Computed values

InAu2Sb [Pm], -1.5% uniaxial strain along [010] | vdW-DF3-opt1 | calculated band gap 0.0 eV
Mg₃Hg₂Se₃Te₂ [Cm] | r²SCAN (remark: doubtful) | mean electronic relative permittivity 6.706 | long-wavelength refractive index (mean over directions) 2.590
OsPt₅ [Cmmm] | HSE06 | formation energy 0.1 eV/atom
Mg₄ZnSSe₄ [R3m] | PBEsol | hole mass (harmonic mean over directions) 0.455 m_e
CdHgSTe [Pmm2] | GAM | formation energy -0.2 eV/atom
CdAl2S4 [P-42m], on the lattice of MgAl2S4 | MACE-MPA-0 (machine-learned potential) (remark: without LO-TO splitting) | highest zone-center phonon frequency 456 cm-1; vs experiment: unstrained CdAl2S4 (I-4): highest zone-centre phonon = 446.9 cm⁻¹ (single crystal, Raman scattering at room temperature)
ScGa₂AlN₄ [Pmm2], +2% uniaxial deformation along [100] | SevenNet-l3i5 (machine-learned potential) | volume 12 Å³/atom
Rh₂In₂Sn [P-3m1], biaxial ε∥ = +3%, (0001) plane | HSE06 | density of states within about 0.2 eV of the Fermi level 0.374 states/eV per atom | energy relative to the unstrained cell 25.58 meV/atom | mean in-plane stress, positive in tension 6.885 GPa
lanthanum fluorosulfide (LaSF) [P-6m2] | PBEsol+D3(BJ) | calculated band gap 1.4 eV; vs experiment: LaSF (tetragonal, PbFCl type, P4/nmm): optical gap = 3.0 eV (diffuse reflectance)
Ba₂HfZrAu₄Ga₄ [Imm2] | HSE06 | volume 23 Å³/atom
LaCoIrGe2 [I-4m2] | r²SCAN | density of states within about 0.2 eV of the Fermi level 0.428 states/eV per atom | shear modulus (Hill average) 77.38 GPa | Young's modulus (Hill average) 193.5 GPa | elastic constant C11 236.3 GPa | elastic constant C12 90.49 GPa | elastic constant C13 89.31 GPa
Sb6S3Se2Te4 [Cm], at 1.5 GPa | rVV10 | lattice constant a 21.59 Å | lattice constant b 4.154 Å | lattice constant c 10.08 Å | density 5.689 g/cm³ | mean distance to the nearest neighbour 2.851 Å | shortest distance from Te to its first shell of neighbours 2.985 Å
Ta₂PtPd [Cmmm], biaxial ε∥ = +1%, (001) plane | WC | density of states within about 0.2 eV of the Fermi level 0.646 states/eV per atom | mean Fermi velocity 5.391 10⁵ m/s
Nb₂TiNi [P4mm] | r²SCAN | resistivity times mean free path, ρλ (along c) 29.69 10⁻¹⁶ Ω m²
NaAgGa₂S₂Te₂ [C2] | MACE-MPA-0+D3(BJ) (machine-learned potential) | formation energy -0.6 eV/atom
InGaPSb [Pmm2], +1.5% uniaxial deformation along [100] | PBEsol+D3(BJ) | volume 26 Å³/atom
Sr₂CdO₂ClBr [I4mm] | r2SCAN+D3(BJ) | formation energy -2.4 eV/atom
NbS₂IBr [P-1] | rVV10 (remark: without LO-TO splitting) | highest zone-center phonon frequency 549 cm-1
Mn₂CoSn [F-43m], biaxial ε∥ = -2%, (111) plane | AM05 (remark: doubtful: the run may have ended in a false, metastable or unconverged electronic or spin state) | spin polarisation near the Fermi level -57.86 % | largest spin moment on one atom 3.175 μB
RuCoPbO₆ [P312], pressure: 4 GPa | PBEsol+DMFT | largest lasting moment of a d shell in the paramagnet 2.270 μB | largest instantaneous moment of a d shell 2.617 μB
Pd₂AgSn [P4/mmm], using the Au₂AgSn cell parameters | PBEsol+DMFT | largest lasting moment of a d shell in the paramagnet 0.014 μB | largest instantaneous moment of a d shell 0.635 μB | mass enhancement of the quasiparticles 1.017
CoGa₂Se₄ [I-42m], biaxial ε∥ = -1.5%, (001) plane | LDA | net magnetic moment 0.0 μB/atom
SrInSn [P63mc] | PBEsol | lowest optical phonon at the zone centre (negative if imaginary) 45.55 cm⁻¹
Ba₂SrAl₂As₄ [C2/m], using the Ba₂CaAl₂As₄ cell parameters | HSE03 | calculated band gap 0.6 eV
Li2SiS3 [Cc] | r²SCAN | calculated smallest direct gap 3.702 eV
LaYTl2Te4 [P2/m] | PBEsol (remark: doubtful) | mean electronic relative permittivity 10.35 | long-wavelength refractive index (mean over directions) 3.217
Hf2ZrVN2 [Pm] | SevenNet-l3i5 (machine-learned potential) | volume 14 Å³/atom
SrSc₂SnO₆ [R3], pressure: 4 GPa | r²SCAN | lattice constant a 5.489 Å | lattice constant c 14.46 Å | density 5.178 g/cm³ | mean distance to the nearest neighbour 2.078 Å | mean distance from the Sc site to its 6 nearest neighbours 2.115 Å
BiPTe₂I₂ [Pm] | r2SCAN+D3(BJ) | hole mass (harmonic mean over directions) 1.269 m_e
GaBAs₂ [P3m1], +2.4% equibiaxial strain in (0001), other strain components zero | HSE06 | calculated smallest direct gap 0.667 eV
BiCuSeO [P4/nmm], at 12 GPa | HSE06 | calculated band gap 1.5 eV; vs experiment: BiCuSeO (ZrSiCuAs type, P4/nmm) at ambient pressure: band gap = 0.82 eV
BiSeO [I4/mmm], +1% uniaxial strain along [001] | SCAN+rVV10 | energy relative to the unstrained cell 0.535 meV/atom | uniaxial stress, positive in tension 0.978 GPa